{"formula": "fluorite-type CoSi2", "case": "under an applied pressure of 20 GPa", "xc": "r2SCAN", "density of states within about 0.2 eV of the Fermi level [states/eV per atom]": 0.294, "mean Fermi velocity [10⁵ m/s]": 8.327, "Drude plasma energy (mean over directions) [eV]": 6.921, "resistivity times mean free path, ρλ (mean over directions) [10⁻¹⁶ Ω m²]": 8.848, "measured": "CoSi2 (Fm-3m) at ambient pressure: plasma energy 5.8 eV (optical)"}
{"formula": "ordered Hf0.5Zr0.5C", "sg": "P4/mmm", "xc": "PBEsol", "density of states within about 0.2 eV of the Fermi level [states/eV per atom]": 0.142, "Drude plasma energy (mean over directions) [eV]": 3.256, "Drude plasma energy (in the basal plane) [eV]": 3.259, "Drude plasma energy (along c) [eV]": 3.252, "resistivity times mean free path, ρλ (mean over directions) [10⁻¹⁶ Ω m²]": 29.68, "resistivity times mean free path, ρλ (in the basal plane) [10⁻¹⁶ Ω m²]": 29.86}
{"formula": "ZrRuPtSi2", "sg": "I-4m2", "xc": "r2SCAN", "density of states within about 0.2 eV of the Fermi level [states/eV per atom]": 0.350}
{"formula": "Ag3Sn", "sg": "Pm-3m", "xc": "PBEsol", "density of states within about 0.2 eV of the Fermi level [states/eV per atom]": 0.293, "shear modulus (Hill average) [GPa]": 26.54, "Young's modulus (Hill average) [GPa]": 73.22, "elastic constant C11 [GPa]": 126.5, "elastic constant C12 [GPa]": 88.55, "elastic constant C44 [GPa]": 33.26, "measured": "Ag3Sn (Pmmn): Young's modulus 75 GPa (nanoindentation)"}
{"formula": "HfTaC2", "sg": "P4/mmm", "xc": "r2SCAN", "density of states within about 0.2 eV of the Fermi level [states/eV per atom]": 0.253, "mean Fermi velocity [10⁵ m/s]": 8.452, "shear modulus (Hill average) [GPa]": 221.4, "Young's modulus (Hill average) [GPa]": 529.8, "elastic constant C11 [GPa]": 570.3, "elastic constant C12 [GPa]": 173.6, "measured": "HfTaC2 (alloy, Fm-3m): Young's modulus 559.3 GPa"}
{"formula": "AlHfCN", "sg": "R3m", "xc": "PBEsol", "density of states within about 0.2 eV of the Fermi level [states/eV per atom]": 0.051, "shear modulus (Hill average) [GPa]": 109.9, "Young's modulus (Hill average) [GPa]": 284.4, "elastic constant C11 [GPa]": 474.7, "elastic constant C12 [GPa]": 130.2, "elastic constant C13 [GPa]": 96.22}
{"formula": "Li2RhIn", "sg": "F-43m", "xc": "vdW-DF-cx", "density of states within about 0.2 eV of the Fermi level [states/eV per atom]": 0.363, "mean Fermi velocity [10⁵ m/s]": 7.418}
{"formula": "PdNiSn2", "sg": "P-3m1", "xc": "optB86b-vdW", "density of states within about 0.2 eV of the Fermi level [states/eV per atom]": 0.502, "mean Fermi velocity [10⁵ m/s]": 7.368}
{"formula": "AgTi", "sg": "I4_1/amd", "xc": "PBE", "density of states within about 0.2 eV of the Fermi level [states/eV per atom]": 0.933, "mean Fermi velocity [10⁵ m/s]": 2.710, "spin polarisation near the Fermi level [%]": 50.93, "largest spin moment on one atom [μB]": 1.116}
{"formula": "AlB2-type ScB2", "case": "+1.6% biaxial strain in (10-10), no Poisson relaxation", "xc": "PBE", "density of states within about 0.2 eV of the Fermi level [states/eV per atom]": 0.320, "mean Fermi velocity [10⁵ m/s]": 5.861, "energy relative to the unstrained cell [meV/atom]": 7.818, "mean in-plane stress, positive in tension [GPa]": 7.437}
{"formula": "Sb3AlP4", "sg": "P-4m2", "xc": "PBE", "density of states within about 0.2 eV of the Fermi level [states/eV per atom]": 0.338}
{"formula": "rock-salt LaS", "case": "-1% (001) biaxial strain", "xc": "r2SCAN", "density of states within about 0.2 eV of the Fermi level [states/eV per atom]": 0.547, "mean Fermi velocity [10⁵ m/s]": 7.257, "Drude plasma energy (mean over directions) [eV]": 5.896, "Drude plasma energy (in the basal plane) [eV]": 5.936, "Drude plasma energy (along c) [eV]": 5.816, "resistivity times mean free path, ρλ (mean over directions) [10⁻¹⁶ Ω m²]": 11.13}
{"formula": "TiC", "sg": "Fm-3m", "case": "in the unit cell of ZrC", "xc": "optB88-vdW", "density of states within about 0.2 eV of the Fermi level [states/eV per atom]": 0.180, "mean Fermi velocity [10⁵ m/s]": 5.178}
{"formula": "BaAu2", "sg": "P6/mmm", "xc": "PW91", "density of states within about 0.2 eV of the Fermi level [states/eV per atom]": 0.321, "mean Fermi velocity [10⁵ m/s]": 6.427, "Drude plasma energy (mean over directions) [eV]": 4.237, "Drude plasma energy (in the basal plane) [eV]": 4.658, "Drude plasma energy (along c) [eV]": 3.237, "resistivity times mean free path, ρλ (mean over directions) [10⁻¹⁶ Ω m²]": 23.65}
{"formula": "hcp Cd", "sg": "P6_3/mmc", "case": "under an applied pressure of 1 GPa", "xc": "PBE+D4", "density of states within about 0.2 eV of the Fermi level [states/eV per atom]": 0.292}
{"formula": "CSi7", "sg": "P3m1", "xc": "GFN1-xTB (tight binding)", "density of states within about 0.2 eV of the Fermi level [states/eV per atom]": 0.044}